With r2SCAN, we obtain for C14 HfFe2 (P63/mmc) a modulus of elasticity in shear of 92 GPa and an elastic modulus of 229 GPa. Calculations on GePo2Sb2Te2 (No. 166) with r²SCAN+rVV10 yield a modulus of elasticity in shear of 25 GPa and an elastic modulus of 62 GPa. Calculations on Al3NbO6 (R-3) with r2SCAN yield a modulus of elasticity in shear of 143 GPa and an elastic modulus of 360 GPa. Calculations on Ca2Cu3Nd2O8 (No. 139) with r2SCAN yield a modulus of elasticity in shear of 74 GPa and an elastic modulus of 190 GPa. With r2SCAN, we obtain for L12 MnPt3 (No. 221) a modulus of elasticity in shear of 93 GPa and an elastic modulus of 247 GPa. Calculations on AgBaFeLaO5 (No. 129) with r²SCAN+U yield a modulus of elasticity in shear of 50 GPa and an elastic modulus of 130 GPa. Calculations on FeMn2O6W (No. 1) with r²SCAN+U+rVV10 yield a modulus of elasticity in shear of 54 GPa and an elastic modulus of 146 GPa. Calculations on ZrN (P63/mmc) with r2SCAN yield a modulus of elasticity in shear of 152.2 GPa and an elastic modulus of 382 GPa. As measured, ZrN (fcc, Fm-3m) has a Young's modulus of 510 GPa. As measured, ZrN (rock salt, Fm-3m) has a shear modulus of 153 GPa (average shear modulus). With r2SCAN, we obtain for BaO6SrTaY (No. 86) a modulus of elasticity in shear of 77 GPa and an elastic modulus of 197 GPa. With r²SCAN+rVV10, we obtain for Tl2Cd3Te4 (C2/c) a modulus of elasticity in shear of 10.3 GPa and an elastic modulus of 27.3 GPa. With r2SCAN, we obtain for FeN5Sr2Ti2 (No. 71) a modulus of elasticity in shear of 84 GPa and an elastic modulus of 215 GPa. With PBEsol, we obtain for MnN4Th2 (No. 139) a modulus of elasticity in shear of 128 GPa and an elastic modulus of 324 GPa. With r²SCAN+U, we obtain for InMoO3 (No. 2) a modulus of elasticity in shear of 45 GPa and an elastic modulus of 122 GPa. Calculations on B2IrZr (No. 62) with r2SCAN yield a modulus of elasticity in shear of 104 GPa and an elastic modulus of 274 GPa. Calculations on Zn2SiO4 (P4122) with r2SCAN yield a modulus of elasticity in shear of 91 GPa and an elastic modulus of 237 GPa. With r²SCAN+rVV10, we obtain for BaS2SeZr (No. 62) a modulus of elasticity in shear of 34 GPa and an elastic modulus of 86 GPa. With r2SCAN, we obtain for layered LiO2Ti (No. 166) a modulus of elasticity in shear of 80 GPa and an elastic modulus of 200 GPa. With r2SCAN, we obtain for B2NiTi2 (No. 65) a modulus of elasticity in shear of 150 GPa and an elastic modulus of 365 GPa. Calculations on As4BaCd2Mn4Sr2 (No. 139) with r2SCAN yield a modulus of elasticity in shear of 22 GPa and an elastic modulus of 56 GPa. Calculations on FeTe2Tl (No. 119) with r²SCAN+rVV10 yield a modulus of elasticity in shear of 11 GPa and an elastic modulus of 31 GPa. With r2SCAN, we obtain for chromium diboride (No. 65) a modulus of elasticity in shear of 202 GPa and an elastic modulus of 481 GPa. In the lab, CrB2 (P6/mmm) shows a shear modulus of 175 GPa (single crystal, 300 K, rectangular parallelepiped resonance) and a Young's modulus of 540 GPa. Calculations on hexagonal cesium magnesium chloride (No. 194) with r2SCAN yield a modulus of elasticity in shear of 8 GPa and an elastic modulus of 21 GPa. With r2SCAN, we obtain for ScSn2 (No. 141) a modulus of elasticity in shear of 39 GPa and an elastic modulus of 97 GPa. With r²SCAN+U, we obtain for CuNi4O5 (No. 12) a modulus of elasticity in shear of 93 GPa and an elastic modulus of 242 GPa.